Simulation summary

Formula	Symmetry	System	Functional	Remark	Result	expt.
PdP2	C2/c	-	DFT-PBEsol	-	calculated energy gap 0.23 eV	band gap 0.65 eV
zinc-blende HfC	F-43m	-	GW (G₀W₀@PBE)	doubtful: the step to a band edge, which was taken from another method's bands, may not hold here	calculated minimum direct band gap 0.483 eV	-
zinc-blende HgSe	F-43m	-1.2% biaxial strain in the (111) plane	Stillinger-Weber (force field)	without LO-TO splitting	top zone-centre optical mode 220 cm-1	unstrained HgSe (F-43m): highest zone-centre phonon 132 cm⁻¹ (far-infrared reflectivity)
elpasolite Cs2LiYCl6	Fm-3m	-0.8% uniaxial strain along [001]	DFT-PBE	-	softest optical mode frequency at q = 0 (negative if unstable) 42.13 cm-1; average electronic part of the relative permittivity 2.881; mean long-wavelength refractive index 1.697; optical birefringence (extraordinary minus ordinary) 0.000	unstrained Cs2LiYCl6 (Fm-3m): refractive index 1.81 (at 305 nm)
NaCl-type YSe	-	-	DFT-PBEsol	without LO-TO splitting	top zone-centre optical mode 214 cm-1	-
CsCl-type FeRh	-	-	MACE-MPA-0 (machine-learned potential)	-	bulk modulus K 198 GPa	-
Sc2PCl	Fmmm	-	SevenNet-0 (machine-learned potential)	doubtful: it relaxed to a cell whose proportions differ from the given one's by over 8%	formation energy -1.22 eV per atom	-
Ag3 Au1	Pm-3m	with the lattice vectors of Ag3In	WC	doubtful	average Fermi velocity 10.43 10⁵ m/s	-